Computed values

| Crystal | Space group | Case | Method | Remark | Volume per atom [Å³/atom] | experiment |
|---|---|---|---|---|---|---|
| NiHI | P63/mmc | - | LDA | - | 16.5 | - |
| AgAlPCl | R3m | - | PBE+D3(BJ) | - | 18.9 | - |
| NbMoO5 | Amm2 | ε_[001] = -1.5%, uniaxial | PBE | - | 13.7 | - |
| BaCuZrO4 | I4mm | at 8 gigapascals | PBE | - | 13.1 | - |
| TiMoCo4 | F-43m | - | PET-OMat-S (machine-learned potential) | - | 12.1 | - |
| CoPtNi2Si4 | Pm | -1.2% biaxial strain in the (001) plane | LDA | - | 12.2 | - |
| zirconium titanate | Cmmm | (100) biaxial strain, ε = -2.4% | PBE | - | 11.4 | - |
| Al3P3N8 | R-3m | - | PET-OMAD-S (machine-learned potential) | - | 8.3 | - |
| Pb2ZnS2Te | I4mm | at 6 gigapascals | PBE | - | 25.7 | - |
| CaMgOS | Cm | - | MACE-MPA-0+D3(BJ) (machine-learned potential) | doubtful: the cells may differ in a second way, such as a distortion that only some of them made, so their differences needn't come from the stated change | 18.3 | - |
| LiBiCr4O8 | I-4m2 | ε_[100] = +3.6%, uniaxial | PBEsol | - | 11.1 | - |
| ZrAl3-type Pd3Tl | - | (110) biaxial strain, ε = +0.5% | PET-OMAD-S (machine-learned potential) | - | 16.1 | - |
| HfZrO4 | Pban | +2% biaxial strain in the (100) plane | PET-OMAD-S (machine-learned potential) | - | 11.3 | - |
| SnSiC2 | P-4m2 | - | SevenNet-0 (machine-learned potential) | - | 13.2 | - |
| HfSn3O8 | P2/m | (001) biaxial strain, ε = -1.2% | PET-MAD-S 1.6 (machine-learned potential) | - | 12.1 | - |
| Ag9InSnSb | P4mm | - | MACE-MPA-0 (machine-learned potential) | - | 19.6 | - |
| PtCuAl3 | P-3m1 | - | PBE | - | 15.8 | - |
| MgIn | P4/mmm | +2% biaxial strain in the (110) plane | PBE | - | 24.2 | unstrained MgIn (P4/mmm): volume 23.03 Å³/atom (diffraction) |
| BaPd2PSb | P4mm | - | rVV10 | - | 24.1 | - |
| In5PSb4 | R3m | - | PET-OMAD-S (machine-learned potential) | - | 32.6 | - |
| L11 NiCu | - | - | EAM (force field) | - | 11.3 | - |
| SnZrS2Te2 | P-6m2 | - | optB88-vdW | - | 27.2 | - |
| orthorhombic indium monosulfide | Pnnm | at 3 gigapascals | SevenNet-0 (machine-learned potential) | - | 22.5 | InS (Pnnm) at ambient pressure: volume 23.29 Å³/atom (diffraction) |
| InGa4As5 | R3m | at 8 gigapascals | GFN1-xTB (tight binding) | - | 21.9 | - |
| In5GaAs6 | P-4m2 | at 1 gigapascals | LDA | - | 26.0 | - |
| ScInN2 | P4/mmm | +1% uniaxial strain along [110] | PBEsol | - | 12.0 | - |
| SnSiGe2 | P31m | - | PBEsol | - | 24.8 | - |
| Nd2Fe4Al3C3 | Cmcm | - | PBE | - | 13.8 | - |
| double perovskite cesium silver indium bromide | Fm-3m | - | MACE-MPA-0 (machine-learned potential) | - | 35.5 | - |
| rock-salt chromium mononitride | - | - | AM05 | not the ground state; doubtful | 8.2 | volume 8.92 Å³/atom (diffraction) |
| LuInO3 | C2/m | - | PBE | - | 13.7 | - |
| scandium | Fm-3m | - | PBEsol | - | 23.6 | volume 23.41 Å³/atom (diffraction) |